Calculations on CoB (Pnma) with a learned potential, at 300 K with vibrations, on a structure that the potential relaxed and DFT didn't yield a finite-temperature volume V at 300 K (MLIP, vibrations included) of 7.74 Å³ per atom. When CoB (Pnma) is measured, the volume is 7.86 Å³/atom (diffraction).
Calculations on CdHg2S3 (Cc) with a learned potential, at 300 K with vibrations, on a structure that the potential relaxed and DFT didn't yield a finite-temperature volume V at 300 K (MLIP, vibrations included) of 24.96 Å³ per atom.
Calculations on CuRbO2 (Cmcm) with a learned potential, at 300 K with vibrations, on a structure that the potential relaxed and DFT didn't yield a finite-temperature volume V at 300 K (MLIP, vibrations included) of 19.37 Å³ per atom. Measurements on CuRbO2 (Cmcm) find a volume of 19.50 Å³/atom (diffraction).
With a learned potential, at 300 K with vibrations, on a structure that the potential relaxed and DFT didn't, we obtain for Ni2CoP2O8 (P2_1) a finite-temperature volume V at 300 K (MLIP, vibrations included) of 10.79 Å³ per atom.
With a learned potential, at 300 K with vibrations, on a structure that the potential relaxed and DFT didn't, we obtain for Pt2Si (I4/mmm) a finite-temperature volume V at 300 K (MLIP, vibrations included) of 15.25 Å³ per atom. In the lab, it shows a volume of 15.49 Å³/atom (diffraction).
With a learned potential, at 300 K with vibrations, on a structure that the potential relaxed and DFT didn't, we obtain for alpha-AgGaO2 (R-3m) a finite-temperature volume V at 300 K (MLIP, vibrations included) of 11.92 Å³ per atom. In the lab, AgGaO2 (Pna21) shows a volume of 13.59 Å³/atom (293 K, diffraction).
Calculations on Al2Ag2Te3S (C2) with a learned potential, at 300 K with vibrations, on a structure that the potential relaxed and DFT didn't yield a finite-temperature volume V at 300 K (MLIP, vibrations included) of 27.47 Å³ per atom.
With a learned potential, at 300 K with vibrations, on a structure that the potential relaxed and DFT didn't, we obtain for wurtzite CdTe a finite-temperature volume V at 300 K (MLIP, vibrations included) of 34.03 Å³ per atom. In experiments on CdTe (F-43m), the volume is 34.01 Å³/atom (diffraction).
With a learned potential, at 300 K with vibrations, on a structure that the potential relaxed and DFT didn't, we obtain for AlSb a finite-temperature volume V at 300 K (MLIP, vibrations included) of 28.94 Å³ per atom. Experimentally, it has a volume of 28.86 Å³/atom (diffraction).
With a learned potential, at 300 K with vibrations, on a structure that the potential relaxed and DFT didn't, we obtain for MgGeO3 ilmenite a finite-temperature volume V at 300 K (MLIP, vibrations included) of 9.66 Å³ per atom. In experiments on it, the volume is 9.67 Å³/atom (diffraction).
Calculations on Ga2Mg3Se6 (R3) with a learned potential, at 300 K with vibrations, on a structure that the potential relaxed and DFT didn't yield a finite-temperature volume V at 300 K (MLIP, vibrations included) of 26.01 Å³ per atom.
With a learned potential, at 300 K with vibrations, on a structure that the potential relaxed and DFT didn't, we obtain for ZrNb3C4 (R-3m) a finite-temperature volume V at 300 K (MLIP, vibrations included) of 11.54 Å³ per atom.
Calculations on Li4Ni3CoP4O16 (Pm) with a learned potential, at 300 K with vibrations, on a structure that the potential relaxed and DFT didn't yield a finite-temperature volume V at 300 K (MLIP, vibrations included) of 9.89 Å³ per atom.
Calculations on Ga3CuP2Se2 (P-4m2) with a learned potential, at 300 K with vibrations, on a structure that the potential relaxed and DFT didn't yield a finite-temperature volume V at 300 K (MLIP, vibrations included) of 21.00 Å³ per atom.
Calculations on Ba3In2O6 (I4/mmm) with a learned potential, at 300 K with vibrations, on a structure that the potential relaxed and DFT didn't yield a finite-temperature volume V at 300 K (MLIP, vibrations included) of 17.23 Å³ per atom. When it is measured, the volume is 17.33 Å³/atom (diffraction).
Calculations on rock salt LaSb with a learned potential, at 300 K with vibrations, on a structure that the potential relaxed and DFT didn't yield a finite-temperature volume V at 300 K (MLIP, vibrations included) of 34.33 Å³ per atom. Measurements on it find a volume of 34.17 Å³/atom (diffraction).